formula	symmetry	case	functional	remark	ΔHf [eV atom⁻¹]	measured
Zn4FeSc2Ge2	#139	-	LDA	doubtful: it includes the strain energy of another functional's geometry	-0.32	-
scandium phosphide (ScP)	#221	-	rSCAN	-	-1.07	ScP (Fm-3m): formation enthalpy = -343 kJ/mol (298 K, Knudsen effusion at 1767-2209 K)
Na3SeO4F	#140	-	SevenNet-l3i5 (machine-learned potential)	-	-1.60	-
Bi2LaLi2Ag	#164	-	r2SCAN	-	-0.69	-
MoTiW2Te8	#25	-	r2SCAN+rVV10	-	-0.27	-
Pd3Se4	#12	-	PBEsol	-	-0.32	-
Pb2SSe	-	sheet	PBEsol	-	-0.43	-
Cr2Ge4SeTe5	#12	-	SevenNet-0 (machine-learned potential)	-	-0.11	-
Au9Zn2Cu	Cmmm	-	HSE06	doubtful: it includes the strain energy of another functional's geometry	-0.11	-
GaNb4C2P	#187	-	optPBE-vdW	-	-0.72	-
Zn2Ge2PAs3	Amm2	-	PBEsol	-	-0.08	-
BaAg2AlTe4	I-42m	-	HSE06	-	-0.74	-
BeHg5Te6	P3m1	-	LAK	doubtful: it includes the strain energy of another functional's geometry	0.00	-
MnHf4	#72	-	PET-OMat-S (machine-learned potential)	-	0.03	-
Ni3Co	#139	-	PBEsol	-	0.01	-
BaSrZrTaO6	P42/mmc	-	r2SCAN	-	-3.35	-